Calculated properties

Within GGA-PBEsol, Si2N (space group P4_2/mnm) is found to have a density of states N(E) averaged over approximately E_F ± 0.2 eV of 0.289 states/eV per atom.
NbSiC2 (space group P-4m2) was studied in GGA-PBEsol, where its density of states N(E) averaged over approximately E_F ± 0.2 eV equals 0.638 states/eV per atom, its average electron speed at the Fermi level equals 3.546 10⁵ m/s, its Hill-averaged shear modulus G_H equals 40.02 GPa, its E_Hill equals 112.5 GPa, its elastic constant C11 equals 339.2 GPa and its elastic constant C12 equals 87.33 GPa.
Within LDA, SrIn2 (space group P6_3/mmc) is found to have a density of states N(E) averaged over approximately E_F ± 0.2 eV of 0.129 states/eV per atom.
alpha-tin (P = 6 GPa) was studied in LDA+SOC, where its density of states N(E) averaged over approximately E_F ± 0.2 eV equals 0.046 states/eV per atom.
B11 ZrAg (space group P4/nmm) was studied in r²SCAN, where its density of states N(E) averaged over approximately E_F ± 0.2 eV equals 0.543 states/eV per atom, its average electron speed at the Fermi level equals 4.849 10⁵ m/s, its directionally averaged bare plasma frequency equals 4.517 eV, its in-plane Drude plasma frequency equals 4.673 eV, its ω_p ∥ c equals 4.186 eV and its mean ρ_0 × λ over crystal directions equals 13.22 10⁻¹⁶ Ω m².
Within LDA, Heusler HfNi2Ga is found to have a density of states N(E) averaged over approximately E_F ± 0.2 eV of 0.685 states/eV per atom and an average electron speed at the Fermi level of 3.656 10⁵ m/s.
Within GGA-PBEsol, NbWSi4 (space group P4/mmm) (at the lattice parameters of VWSi4) is found to have a density of states N(E) averaged over approximately E_F ± 0.2 eV of 0.221 states/eV per atom, a directionally averaged bare plasma frequency of 3.917 eV, an in-plane Drude plasma frequency of 4.427 eV, a mean ρ_0 × λ over crystal directions of 20.78 10⁻¹⁶ Ω m², a basal-plane ρλ of 16.48 10⁻¹⁶ Ω m² and a c-axis resistivity scaling figure of merit (ρ_0λ) of 43.46 10⁻¹⁶ Ω m².
LuPd2Si2 (space group I4/mmm) was studied in rSCAN, where its density of states N(E) averaged over approximately E_F ± 0.2 eV equals 0.452 states/eV per atom.
Ni3PdIn2 (space group P-6m2) was studied in GGA-PBEsol, where its density of states N(E) averaged over approximately E_F ± 0.2 eV equals 0.861 states/eV per atom, its Hill-averaged shear modulus G_H equals 44.69 GPa, its E_Hill equals 120.8 GPa, its elastic constant C11 equals 204.6 GPa, its elastic constant C12 equals 126.0 GPa and its elastic constant C13 equals 80.93 GPa.
Within BLYP, A15 Mo3Ge (space group Pm-3n) (remark: doubtful) is found to have a density of states N(E) averaged over approximately E_F ± 0.2 eV of 0.579 states/eV per atom.
Within SCAN, Nb3In (space group Pm-3n) is found to have a density of states N(E) averaged over approximately E_F ± 0.2 eV of 1.443 states/eV per atom.
TaVN2 (space group P-6m2) was studied in LDA (remark: doubtful), where its density of states N(E) averaged over approximately E_F ± 0.2 eV equals 0.098 states/eV per atom.
Within r²SCAN, molybdenum (Mo) ([001], [110] shear strain component = +3%) is found to have a density of states N(E) averaged over approximately E_F ± 0.2 eV of 0.566 states/eV per atom, an average electron speed at the Fermi level of 8.266 10⁵ m/s, a directionally averaged bare plasma frequency of 8.646 eV, a mean ρ_0 × λ over crystal directions of 6.257 10⁻¹⁶ Ω m² and a σ_shear of 3.295 GPa. When Mo (Im-3m) is measured, the product of resistivity and mean free path is 6.2 10⁻¹⁶ Ω m² (film, 295 K, by Fuchs' model, Fuchs-Sondheimer fit of resistivity against thickness). When unstrained Mo (Im-3m) is measured, the plasma energy is 5.78 eV (from infrared Drude fit, optical).
InAuAgSb (space group P3m1) was studied in GGA-PBEsol, where its density of states N(E) averaged over approximately E_F ± 0.2 eV equals 0.333 states/eV per atom, its average electron speed at the Fermi level equals 9.654 10⁵ m/s, its directionally averaged bare plasma frequency equals 6.389 eV, its in-plane Drude plasma frequency equals 6.777 eV, its ω_p ∥ c equals 5.533 eV and its mean ρ_0 × λ over crystal directions equals 12.77 10⁻¹⁶ Ω m².
LaGa2 (space group P6/mmm) was studied in GGA-PBE, where its density of states N(E) averaged over approximately E_F ± 0.2 eV equals 0.542 states/eV per atom and its average electron speed at the Fermi level equals 4.724 10⁵ m/s.
Within optB86b-vdW, rock-salt yttrium arsenide (-4.5% equibiaxial strain in (001), other strain components zero) is found to have a density of states N(E) averaged over approximately E_F ± 0.2 eV of 0.117 states/eV per atom, a strain energy of 78.53 meV/atom and an average in-plane stress (tensile positive) of -13.03 GPa.
Within r²SCAN, lanthanum aluminum germanide (LaAlGe) (space group I4_1md) (remark: doubtful) is found to have a density of states N(E) averaged over approximately E_F ± 0.2 eV of 0.156 states/eV per atom.
B2 WMo (space group Pm-3m) was studied in GGA-PBEsol, where its density of states N(E) averaged over approximately E_F ± 0.2 eV equals 0.518 states/eV per atom, its average electron speed at the Fermi level equals 6.434 10⁵ m/s, its directionally averaged bare plasma frequency equals 7.681 eV and its mean ρ_0 × λ over crystal directions equals 6.961 10⁻¹⁶ Ω m².
Within WC, LuTl3 (space group Pm-3m) (on the lattice of LuIn3) (remark: doubtful) is found to have a density of states N(E) averaged over approximately E_F ± 0.2 eV of 0.381 states/eV per atom and an average electron speed at the Fermi level of 8.336 10⁵ m/s.
NiCuAl (space group Imm2) was studied in GGA-PBEsol, where its density of states N(E) averaged over approximately E_F ± 0.2 eV equals 0.461 states/eV per atom, its average electron speed at the Fermi level equals 6.279 10⁵ m/s, its Hill-averaged shear modulus G_H equals 51.98 GPa, its E_Hill equals 141.2 GPa, its polycrystalline Poisson's ratio ν (Hill average) equals 0.358 and its polycrystalline longitudinal elastic wave velocity v_l equals 5.770 km s⁻¹.
Within GGA-PBEsol, NiAs-type scandium monotelluride (uniaxial [0001] strain of -2.4%) is found to have a density of states N(E) averaged over approximately E_F ± 0.2 eV of 0.737 states/eV per atom, an average electron speed at the Fermi level of 3.521 10⁵ m/s, a directionally averaged bare plasma frequency of 3.137 eV, an in-plane Drude plasma frequency of 2.750 eV, an ω_p ∥ c of 3.795 eV and a mean ρ_0 × λ over crystal directions of 18.76 10⁻¹⁶ Ω m².
Within GGA-PBEsol, B2 YZn (uniaxial [001] strain of +3%) is found to have a density of states N(E) averaged over approximately E_F ± 0.2 eV of 1.141 states/eV per atom, an average electron speed at the Fermi level of 2.857 10⁵ m/s, a directionally averaged bare plasma frequency of 4.067 eV, an in-plane Drude plasma frequency of 3.811 eV, an ω_p ∥ c of 4.536 eV and a mean ρ_0 × λ over crystal directions of 11.18 10⁻¹⁶ Ω m².
PtCu3 (space group Pm-3m) (+2.4% uniaxial strain along [001], other dimensions held) was studied in RPBE, where its density of states N(E) averaged over approximately E_F ± 0.2 eV equals 0.387 states/eV per atom, its average electron speed at the Fermi level equals 5.846 10⁵ m/s, its strain energy equals 4.966 meV/atom and its uniaxial stress (tension positive) equals 4.638 GPa.
Within PBE+SOC, rock-salt scandium monoselenide is found to have a density of states N(E) averaged over approximately E_F ± 0.2 eV of 0.642 states/eV per atom and an average electron speed at the Fermi level of 6.205 10⁵ m/s.